r²SCAN run on NaRb2Se9Ta3 (P-3m1) finished: volume = 26.4 Å³/atom
PET-OMAD-S (machine-learned potential) run on B4PtV3 (Pmmm), -3% biaxial strain in the (001) plane finished: volume = 9.0 Å³/atom
r²SCAN run on As2Ga2NbTi (P4mm) finished: volume = 16.9 Å³/atom
PET-OMat-S (machine-learned potential) run on Cl2HgSSb2Se (Cm), +1% biaxial strain in the (100) plane (remark: doubtful: it relaxed to a cell whose proportions differ from the given one's by over 8%) finished: volume = 31.8 Å³/atom
PBEsol+D3 run on Al2P2Sr (P63/mmc) finished: volume = 22.0 Å³/atom
r²SCAN run on calcite-type BFeO3, +1% uniaxial strain along [0001] finished: volume = 9.0 Å³/atom; vs measured: unstrained BFeO3 (R-3c): volume = 8.95 Å³/atom (diffraction)
HSE12s+SOC run on YPd2Zn3 (P6/mmm) finished: volume = 17.3 Å³/atom
SOGGA11-X run on HfPbPd (F-43m) finished: volume = 22.0 Å³/atom
GGA-PBEsol run on B11 TiAg (P4/nmm), +0.8% uniaxial strain along [110] finished: volume = 16.6 Å³/atom; vs measured: unstrained TiAg (P4/mmm): volume = 17.17 Å³/atom (diffraction)
vdW-DF-C09 run on PPb (R-3m) finished: volume = 28.7 Å³/atom
GGA-PBEsol run on AgBiSn (Cm) finished: volume = 26.6 Å³/atom
PET-OMat-S (machine-learned potential) run on CuGaO6Si2 (R3) finished: volume = 9.3 Å³/atom
SevenNet-l3i5 (machine-learned potential) run on NbRh2Ru2W (Imm2) finished: volume = 15.5 Å³/atom
HSE06+D3 run on F (Cmce) finished: volume = 15.6 Å³/atom
r²SCAN run on CGe2Si11 (Imm2) finished: volume = 18.8 Å³/atom
rev-vdW-DF2 run on Mo2S2SeTe5W2 (Cm), +3% biaxial strain in the (001) plane finished: volume = 24.3 Å³/atom